DFT results

scheelite SrWO4 (space group I41/a) by mBJ (remark: doubtful) => effective mass of electrons 4.41 mₑ
ordered Mg0.5Zn0.5Se (space group P3m1) by PET-OMAD-S+D3(BJ) (machine-learned potential) => average volume per atom 23 A^3/atom
KLaTi2O6 (space group Amm2), pressure: 2 GPa by HSEsol => calculated energy gap 3.4 eV
YSc2In2N5 (space group R3m), -1% biaxial strain in the (0001) plane by PBEsol => energy difference ΔE with respect to the unstrained lattice 3.462 meV atom⁻¹, mean biaxial stress (tension positive) -4.358 GPa
Pb2TiTaO6 (space group P4/mmm), +0.5% uniaxial strain along [100] by PBEsol (remark: doubtful) => magnetic moment per atom 0.1 μB per atom
L12 MnPt3 by PBE => softest optical mode frequency at q = 0 (negative if unstable) 115.7 cm-1
tetragonal ZrO2 by rigid-ion Morse (force field) (remark: doubtful) => average volume per atom 11 A^3/atom; vs observed: volume = 11.16 Å³/atom (diffraction)
PtAu (space group R-3m), under biaxial strain of +0.8% in the (0001) plane by r2SCAN => DOS within ~0.2 eV of EF 0.550 states/eV per atom, avg. Fermi velocity vF 6.668 10⁵ m/s
cubic SrTiO3, uniaxially strained by +1.2% along [111] by PBE0 => calculated minimum vertical band gap 4.347 eV; vs observed: unstrained SrTiO3 (cubic perovskite, Pm-3m): smallest direct gap = 3.77 eV (single crystal, 300 K, spectroscopic ellipsometry)
Sr3Zr2SnO9 (space group P4/mmm) by SevenNet-l3i5 (machine-learned potential) => bulk modulus B 150 GPa
Mg4Cu4S5Se3 (space group R3m) by PET-OMat-S (machine-learned potential) => bulk modulus B 59 GPa
Li2MnN2 (space group P-3m1), uniaxially strained by -0.75% along [1-100] by PET-OMat-S (machine-learned potential) => average volume per atom 8 A^3/atom
HfVO4 (space group R-3m) by PET-OMat-S (machine-learned potential) => Hill-averaged shear modulus GH 111.2 GPa, E_Hill 290.4 GPa, c11 397.6 GPa, c12 157.1 GPa, c13 203.3 GPa, c33 330.3 GPa
inverse spinel Cd2SnO4 (space group Imma) by revPBE => calculated minimum vertical band gap 0.326 eV
Si2GeO6 (space group C2), +2.4% biaxial (001) strain at constant perpendicular cell length by PET-OMat-S (machine-learned potential) => energy difference ΔE with respect to the unstrained lattice 4.350 meV atom⁻¹, mean biaxial stress (tension positive) 2.026 GPa
ordered W0.5Mo0.5O3, free-standing 2D crystal by PBEsol (remark: without LO-TO splitting) => top zone-centre optical mode 1046 cm-1